DFT results

BaReO3 (space group P63/mmc)
functional: rSCAN
computed E_gap: 0.00 eV

Al1 As1 In1 Sb1 (space group R3m), -3.6% (0001) biaxial strain, out-of-plane dimension fixed
functional: WC
remark: doubtful: the gap is so narrow that the bands may be crossed or inverted
computed E_gap: 0.08 eV

TiTaSiGe (space group Pmmn), +2.4% biaxial strain in the (100) plane
functional: DFT (PBE)
computed E_gap: 0.00 eV

sodium bismuth sulfide (space group R-3m), +2% uniaxial deformation along [11-20]
functional: HSE03
computed E_gap: 1.84 eV
measured: NaBiS2 (alloy, Fm-3m): band gap 1.4 eV (nanostructure, optical absorption)

Ge5 N8 Si1 (space group I-4)
functional: PBE+D3(BJ)
computed E_gap: 2.14 eV

O3 Pb1 Sn1 (space group Amm2), lattice parameters set to SnGeO3 values
functional: GW (G0W0@PBEsol)
computed E_gap: 3.27 eV
measured: unstrained O3 Pb1 Sn1 (Fd-3m): band gap 2.8 eV (powder, UV-vis diffuse reflectance)

Cl3 I3 Pb1 Ti1, two-dimensional (2D) nanosheet, isotropic in-plane strain of -1.6%
functional: HSEsol
computed E_gap: 2.18 eV

MoSeO6 (space group Pmn21)
functional: rev-vdW-DF2
computed E_gap: 0.00 eV

Ag1 In1 O1 (space group Cmme)
functional: BLYP
remark: doubtful: it relaxed to a cell whose proportions differ from the given one's by over 8%
computed E_gap: 0.00 eV

Ge1 S1 Se1 Sn1 (space group P3m1)
functional: B3LYP
remark: doubtful: the step to a band edge, which was taken from another method's bands, may not hold here
computed E_gap: 0.32 eV

Al2 As2 Ga1 Sb1 (space group P3m1)
functional: TPSS
remark: doubtful: so small a gap may close between the k-points
computed E_gap: 0.10 eV

O8 Ti1 V2 W1 (space group Pm), shear strain of +5.4% between the [010] and [001] directions
functional: RPBE
computed E_gap: 0.00 eV

h-BN (space group P63/mmc)
functional: DFT (PBEsol)
computed E_gap: 3.44 eV
measured: band gap 6.1 eV (h-BN)

tetragonal lead titanate (space group P4mm), -2.25% uniaxial deformation along [001]
functional: DFT (PBEsol)
computed E_gap: 1.89 eV

Ag1 Al1 Cu1 Pt1 (space group Pmmm), uniaxial ε_[010] = +1.6%, ε_⊥ = 0
functional: LAK
computed E_gap: 0.00 eV

silica (space group P6222), (11-20) in-plane biaxial strain of +2%
functional: DFT-LDA
computed E_gap: 5.35 eV
measured: unstrained SiO2 (amorphous, fused silica): band gap 9.0 eV (298 K)

gold(III) sulfide (space group Fdd2)
functional: HSE06@PBE
remark: doubtful: the step to a band edge, which was taken from another method's bands, may not hold here
computed E_gap: 0.85 eV

In1 O3 Sc1 (space group P3m1), +2.4% (11-20) biaxial strain, out-of-plane dimension fixed
functional: HSE06 hybrid DFT
computed E_gap: 3.32 eV

3R-tungsten disulfide, (10-10) in-plane biaxial strain of -1%
functional: GW (G0W0@PBE)
computed E_gap: 1.30 eV
measured: unstrained WS2 (3R, R3m): optical gap 2.07 eV

Al2 Ga1 In1 N4 (space group P-42m), -1% uniaxial deformation along [100]
functional: DFT (PBE)
computed E_gap: 1.75 eV

Br2 Cl2 W1 (space group Cm), under 3 GPa pressure
functional: vdW-DF2
computed E_gap: 0.00 eV

Cd3 Mg1 S2 Se2 (space group Amm2)
functional: revPBE
computed E_gap: 1.33 eV

TiW3 (space group P2/m)
functional: DFT (PBE)
computed E_gap: 0.00 eV

LaScTa2O8 (space group Cm)
functional: DFT (PBEsol)
computed E_gap: 3.34 eV

ScAlN2 (space group R-3m), +3% uniaxial strain along [11-20]
functional: HSE06 hybrid DFT
computed E_gap: 1.87 eV

wurtzite-derived zinc silicon nitride
functional: HSE06@PBE
computed E_gap: 4.87 eV

chromium sulfide bromide, two-dimensional (2D) nanosheet, -1.2% in-plane uniaxial strain perpendicular to the shortest lattice vector
functional: PBE+U
computed E_gap: 1.14 eV

O5 Sb1 Ta1 (space group Pm)
functional: PBEsol+U
computed E_gap: 1.20 eV

Co1 Ni1 O2 (space group R-3m), +1.5% uniaxial deformation along [0001]
functional: DFT (PBE)
computed E_gap: 0.00 eV

Ge1 Pd2 Sn1 (space group Pmn21), -1% uniaxial deformation along [100]
functional: r2SCAN meta-GGA
computed E_gap: 0.00 eV

Cu3 Ni2 (space group C2/m), (001) in-plane biaxial strain of -4.5%
functional: DFT (PBEsol)
computed E_gap: 0.00 eV

wurtzite magnesium oxide
functional: DFT (PBEsol)
computed E_gap: 3.37 eV
measured: MgO (phase not stated): band gap 7.8 eV (bulk value, approximate)